Computed values

Ni8GeSi7 (space group #6), under biaxial strain of +3% in the (100) plane | r²SCAN | D(E) averaged from about 0.4 eV below to about 0.4 eV above E_F: 0.315 states/eV per atom | strain energy per atom: 13.30 meV per atom | avg. in-plane stress (+ = tension): 5.461 GPa
rutile TiO2 (space group #136), under biaxial strain of +0.5% in the (001) plane | r²SCAN | mean clamped-ion dielectric constant: 6.976 | long-wavelength refractive index n_∞ averaged over polarisation directions: 2.641 | double refraction (n_e − n_o): 0.244; vs observed: unstrained TiO2 (P42/mnm): electronic permittivity = 6.34 (average over crystal directions); unstrained TiO2 (rutile, P42/mnm): refractive index = 2.9 (larger of the two principal indices), size of the birefringence = 0.287 (at 589 nm)
HfSnS4 (space group P3m1) | r2SCAN+rVV10 | formation energy per atom: -1.23 eV/atom
NbS2F (space group #38) | PBEsol | formation energy per atom: -1.29 eV/atom
manganese bismuth selenide MnBi2Se4, 2D slab | PBEsol | maximum spin magnetic moment on a single atom: 4.233 Bohr magnetons
hafnium vanadium nitride Hf2VN3 (space group #71), FM spin arrangement | r²SCAN (remark: doubtful: it includes the strain energy of another functional's geometry) | formation energy per atom: -1.70 eV/atom
CoNiC2O6 (space group R-3), -1.6% biaxial strain in the (10-10) plane | PET-OMat-S (machine-learned potential) | strain energy per atom: 3.645 meV per atom | avg. in-plane stress (+ = tension): -3.858 GPa
fluorite-type NiSi2 | GFN1-xTB (tight binding) (remark: without LO-TO splitting) | highest phonon wavenumber at q = 0 (without LO–TO splitting): 188 1/cm
GaAlNP (space group #25), uniaxially strained by +1.5% along [100] | PBEsol | unit-cell edge length a: 3.541 Å | lattice parameter b: 3.530 Å | c lattice constant: 4.851 Å | ρ: 3.881 g/cm3 | mean NN distance: 2.071 Å | minimum first-shell distance around Al: 1.972 Å
BaAl2ZrO6 (space group P21/m), at 3 GPa | PET-MAD-S 1.6 (machine-learned potential) | volume per atom: 13.4 A^3/atom
AlIn3PSb3 (space group #160) | PBEsol | lowest zone-center optical phonon frequency (negative if imaginary): 39.09 1/cm
Mg2CdZnSe4 (space group Cm) | r2SCANh | computed bandgap: 2.63 eV
W3Cr5 intermetallic (space group #35) | r²SCAN | formation energy per atom: 0.31 eV/atom
PF5 (space group #194), +6.75% [1-100]/[0001] shear strain | rev-vdW-DF2 | strain energy per atom: 0.516 meV per atom | shear component of the stress tensor: 0.180 GPa
CsCl-type NiAl, uniaxially strained by -2% along [111] | EAM (force field) | volume per atom: 11.2 A^3/atom; vs observed: unstrained NiAl (Pm-3m): volume = 11.96 Å³/atom (diffraction)
hafnium niobium oxide HfNbO4 (space group #141), under biaxial strain of +0.75% in the (100) plane | PBE | strain energy per atom: 1.933 meV per atom | avg. in-plane stress (+ = tension): 4.058 GPa